First-principles data

Crystal	Symmetry	Case	Functional	Calculated smallest direct gap [eV]	measured
SiSe₂	#72	external pressure of 4 GPa	vdW-DF2	1.916	-
RbLiHfF6	P312	-	HSE	9.482	-
MgSnZn₄O₆	#143	-	DD-RSH-CAM	3.682	-
Ne	Im-3m	at 1.5 GPa	r2SCAN+rVV10	13.68	Ne (solid, Fm-3m) at ambient pressure: band gap 21.5 eV (solid)
ZrSnPt₂S₈	#12	at the lattice parameters of TiSnPt₂S₈	HSE	1.650	-
C18H10Cl2O2S2	P-1	at 8 GPa	DD-RSH-CAM	2.382	C18H10Cl2O2S2 (P-1) at ambient pressure: optical gap 2.08 eV (295 K, optical spectroscopy)
ordered Mg₀.₂₅Cd₀.₅Zn₀.₂₅Te	#160	(0001) in-plane biaxial strain of -0.75%	HSE	1.749	-
Ba₂TlPCl₂	#187	uniaxial strain ε = -2.25% along [11̄00]	PBE0@PBE	1.985	-
Cd₃Zn₄S₃Te₄	#160	-	HSE	0.783	-
K₄HF₃	#221	-	HSE	6.164	-
C₄H₅N₃O₂	#1	-	r2SCAN+D3(BJ)	2.431	-
BiSeI	P21/m	+1% biaxial strain in the (100) plane	DD-RSH-CAM	2.165	BiSeI (Pnma): smallest direct gap 1.39 eV (film, room-temperature photoluminescence peak)